DFT results

[HSE06 hybrid DFT] BaNiO2 (Cmcm): lattice constant a = 5.752 Å, lattice constant b = 9.141 Å, lattice constant c = 4.791 Å; vs experiment: a = 5.73, b = 9.2, c = 4.73 Å (diffraction, on the paper's own axes)
[DFT (PBEsol)] Ti4Rh5Cu (P4/mmm), Au substituting for Cu, 1 in 4: lattice constant a = 3.122 Å, lattice constant c = 14.60 Å, mean distance from the doped site to its 10 nearest neighbours = 2.712 Å, change in volume per atom = 1.192 %
[HSE06 hybrid DFT] YInO3 (Pnma), Ag_In defect, on 1 of 8 sublattice sites: lattice constant a = 5.722 Å, lattice constant b = 8.339 Å, lattice constant c = 5.437 Å, mean distance from the doped site to its 6 nearest neighbours = 2.199 Å, change in volume per atom = 0.673 %
[HSE06 hybrid DFT] ordered Sr0.5Ca0.5O (P4/mmm): lattice constant a = 3.532 Å, lattice constant c = 4.990 Å, density = 4.260 g/cm³, mean distance to the nearest neighbour = 2.495 Å, shortest distance between two atoms = 2.495 Å